Simulation summary

[r²SCAN] BaGeN2 (Cmce): static dielectric constant κ = 17.1
[r2SCAN+rVV10] Sn(SO4)I2 (#129): ¹¹⁹Sn QS = 2.22 mm/s
[PBEsol with the coupling to phonons] TlPb3 (#221): Sommerfeld coefficient = 9.75 mJ/(mol K²)
[r2SCAN+D4 with independent particles and r2SCAN+D4's gap] rhombohedral antimony telluride (#166): ε_∞ (IPA) = 39.24, polarization-dependent absorption edge shift = 0.03 eV [observed: electronic permittivity 51 (in the basal plane)]